First-principles data

At the PW91 level, WC-type VN shows a density of states at the Fermi level of 0.140 states/eV per atom. At the r2SCAN level, trigonal NaCoInF₆ (P321, trigonal) shows a largest spin moment on one atom of 2.780 μB. At the PBEsol level, CuAu-ordered GaInSb2 (P-4m2) (at 1.5 GPa) shows a lowest optical phonon at the zone centre (negative if imaginary) of 37.23 cm⁻¹. At the PBE level, rhombohedral Cd₃Pr (R3̄m, rhombohedral) (biaxially strained by +2% in the (0001) plane, cell otherwise fixed) shows a mean distance to the nearest neighbour of 3.187 Å, a shortest distance from Cd to its first shell of neighbours of 3.173 Å and a longest distance from Cd to its first shell of neighbours of 3.257 Å. At the PBE level, K3RbSeTe4 (R3m) shows a formation energy of -0.60 eV per atom. According to PBE+D4, a sheet of BiInSe3 (remark: without LO-TO splitting) has a highest zone-center phonon frequency of 198 cm⁻¹. According to PBE0@PBE, monoclinic Pb₃CdSe₄ (C2/m, monoclinic) has a computed smallest direct gap of 1.894 eV. At the PBE level, hcp Cu ([112̄0] axis strained uniaxially by +3%) shows a volume of 12.1 Å³ per atom. Experiment gives unstrained Cu (Fm-3m) a volume of 11.81 Å³/atom (diffraction). At the r2SCAN+rVV10 level, AlSb (F-43m) shows a volume of 29.3 Å³ per atom. Measurements on it find a volume of 28.86 Å³/atom (diffraction). According to PBEsol, tetragonal Sr₂MgReS₆ (I4/m, tetragonal) has a volume of 21.0 Å³ per atom. At the MACE-MPA-0 (machine-learned potential) level, trigonal InGa₄AlSb₆ (P3m1, trigonal) shows a formation energy of -0.15 eV per atom. According to PBEsol, cubic MoNiSi (F4̄3m, cubic) has a density of 7.136 g/cm³, a mean distance to the nearest neighbour of 2.399 Å, a lattice constant a of 5.541 Å and a mean distance from the Mo site to its 4 nearest neighbours of 2.399 Å. According to HSEsol, alpha-TiNBr (Pmmn) (+1.5% biaxial strain in the (001) plane, other dimensions held) has a computed band gap of 1.40 eV. According to PBE, trigonal MgCdZnO₃ (P3m1, trigonal) (uniaxially strained by +1.5% along [11̄00], zero transverse strain) (remark: doubtful) has a hole mass (harmonic mean over directions) of 1.145 m_e. According to PBE, tetragonal Ti₃Nb (I4/mmm, tetragonal) has a formation energy of 0.08 eV per atom. According to r2SCAN, Fe3Pb (Fm-3m) has a density of states within about 0.2 eV of the Fermi level of 1.016 states/eV per atom, a mean Fermi velocity of 2.755 10⁵ m/s, a spin polarisation near the Fermi level of -70.71 % and a largest spin moment on one atom of 2.858 μB. According to PBE, orthorhombic TiZr₂O₆ (Immm, orthorhombic) (under 3 GPa pressure) has a lowest optical phonon at the zone centre (negative if imaginary) of -201.9 cm⁻¹. According to LDA, a 2D sheet of Ge₂Se₃S (remark: doubtful) has a work function of 5.74 eV. According to r2SCAN, BiNbTe4 (Imma) has a volume of 34.7 Å³ per atom. According to SCAN, tetragonal GaSb (P4/mmm, tetragonal) has a formation energy of 0.21 eV per atom. Experimentally, GaSb (zincblende, F-43m) has a formation enthalpy of -44 kJ/mol (298 K). According to PBE, CuPt-ordered Ga₂PAs (using the Al₂PAs cell parameters) has a computed smallest direct gap of 0.721 eV. When GaP0.5As0.5 (alloy, F-43m) is measured, the smallest direct gap is 2.04 eV (polycrystal, 1e+17 carriers per cm³, 300 K, electroreflectance). According to PBE+D3(BJ), hexagonal NbW₂MoS₈ (P6̄m2, hexagonal) has a volume of 17.6 Å³ per atom. At the PBE level, LiCr2InF8 (I422) (spins ferromagnetic) shows a volume of 12.2 Å³ per atom. At the PBE level, GdAu3Al7 (R-3c) shows a net magnetic moment of 0.64 μB per atom.